Simulation summary

PET-OMAD-S (machine-learned potential) gives Cs2Zn2SnTe4 in C2/m (remark: without LO-TO splitting) a highest-frequency Γ mode without LO–TO splitting of 193 cm^-1.

rVV10 predicts that rhombohedral antimony telluride in R-3m (remark: without LO-TO splitting) has a highest-frequency Γ mode without LO–TO splitting of 155 cm^-1. In the lab, it shows a highest zone-centre phonon of 165.3 cm⁻¹ (rhombohedral layered tetradymite type, single crystal, 300 K, Raman spectroscopy).

PBEsol gives Si6GeC5 in P31m (shear strain of +3% between the [1-100] and [0001] directions) (remark: without LO-TO splitting) a highest-frequency Γ mode without LO–TO splitting of 807 cm^-1.

WC gives Rb2LiYI6 in Fm-3m (remark: without LO-TO splitting) a highest-frequency Γ mode without LO–TO splitting of 248 cm^-1.

PBEsol gives Hf3TaC4 in P4/mmm (remark: without LO-TO splitting) a highest-frequency Γ mode without LO–TO splitting of 664 cm^-1.

CHGNet 0.3.0+D3(BJ) (machine-learned potential) predicts that ordered In0.25Al0.75Se in P63mc (remark: without LO-TO splitting) has a highest-frequency Γ mode without LO–TO splitting of 434 cm^-1.

PBEsol predicts that ordered GaP0.5As0.5 in C2/m (remark: without LO-TO splitting) has a highest-frequency Γ mode without LO–TO splitting of 446 cm^-1.

LDA gives InCl2I in C2/m (remark: without LO-TO splitting) a highest-frequency Γ mode without LO–TO splitting of 358 cm^-1.

MACE-MPA-0 (machine-learned potential) predicts that SrNiH6 in R-3m (remark: without LO-TO splitting) has a highest-frequency Γ mode without LO–TO splitting of 1894 cm^-1.

PBEsol predicts that La3YSe6 in P3m1 (remark: without LO-TO splitting) has a highest-frequency Γ mode without LO–TO splitting of 198 cm^-1.

PBEsol gives Ga3Al2P4Bi in R3m (remark: without LO-TO splitting) a highest-frequency Γ mode without LO–TO splitting of 430 cm^-1.

PBEsol gives BaFeSeO6 in P312 (remark: without LO-TO splitting) a highest-frequency Γ mode without LO–TO splitting of 703 cm^-1.

HSE06 gives Pb2CuO4 in I4/mmm (remark: without LO-TO splitting) a highest-frequency Γ mode without LO–TO splitting of 573 cm^-1.

PBEsol gives ScAlB2N4 in Pm (remark: without LO-TO splitting) a highest-frequency Γ mode without LO–TO splitting of 1062 cm^-1.

PBEsol predicts that Tl3TeBr in C2/m (+3% biaxial strain in the (100) plane) (remark: without LO-TO splitting) has a highest-frequency Γ mode without LO–TO splitting of 103 cm^-1.

rVV10 gives nickel phosphorus triselenide in C2/m (remark: not the ground state; without LO-TO splitting) a highest-frequency Γ mode without LO–TO splitting of 433 cm^-1.

PET-OMat-S (machine-learned potential) predicts that Pd2SiGe2 in Cm (remark: without LO-TO splitting) has a highest-frequency Γ mode without LO–TO splitting of 353 cm^-1.

HSE06 predicts that AuSnSb2 in Cmmm (under an applied pressure of 1 GPa) (remark: without LO-TO splitting) has a highest-frequency Γ mode without LO–TO splitting of 139 cm^-1.

PBEsol predicts that ordered CdS0.5Se0.5 in I41/amd (remark: without LO-TO splitting) has a highest-frequency Γ mode without LO–TO splitting of 240 cm^-1.

PET-OMat-S (machine-learned potential) gives thallium cobalt trichloride in P63/mmc (-2.4% (10-10) biaxial strain) (remark: without LO-TO splitting) a highest-frequency Γ mode without LO–TO splitting of 260 cm^-1.

r2SCAN gives ScHf4Ti in Amm2 ((100) plane strained biaxially by +2.4%, remaining dimensions unchanged) (remark: without LO-TO splitting) a highest-frequency Γ mode without LO–TO splitting of 214 cm^-1.

r2SCAN predicts that ScGa2Al3 in P-4m2 (remark: without LO-TO splitting) has a highest-frequency Γ mode without LO–TO splitting of 330 cm^-1.

r2SCAN+D3(BJ) gives chlorine in Cmce (remark: without LO-TO splitting) a highest-frequency Γ mode without LO–TO splitting of 499 cm^-1. When it is measured, the highest zone-centre phonon is 540 cm⁻¹ (15 K, Raman spectroscopy).

Hartree-Fock gives NaSbSe2 in R-3m (+1.5% (11-20) biaxial strain) (remark: without LO-TO splitting) a highest-frequency Γ mode without LO–TO splitting of 202 cm^-1.

PBEsol gives Zr2CrN in R-3m (remark: without LO-TO splitting) a highest-frequency Γ mode without LO–TO splitting of 505 cm^-1.

LDA gives CsBiF4 in P4/mmm (remark: without LO-TO splitting) a highest-frequency Γ mode without LO–TO splitting of 382 cm^-1.

PBEsol gives Zr2Sn in I4/mmm (remark: without LO-TO splitting) a highest-frequency Γ mode without LO–TO splitting of 197 cm^-1.

PBEsol gives BaO3 in Aea2 (under an applied pressure of 10 GPa) (remark: without LO-TO splitting) a highest-frequency Γ mode without LO–TO splitting of 953 cm^-1.

PBEsol gives Ca2MgB2O6 in C2/m (remark: without LO-TO splitting) a highest-frequency Γ mode without LO–TO splitting of 1299 cm^-1.

r2SCAN gives Ti2ZnGe in P4/mmm (remark: without LO-TO splitting) a highest-frequency Γ mode without LO–TO splitting of 331 cm^-1.

r2SCAN predicts that LaYV2O8 in I-4 (remark: without LO-TO splitting) has a highest-frequency Γ mode without LO–TO splitting of 848 cm^-1.

HSE06 gives HfAl2Si in I4/mmm (remark: without LO-TO splitting) a highest-frequency Γ mode without LO–TO splitting of 342 cm^-1.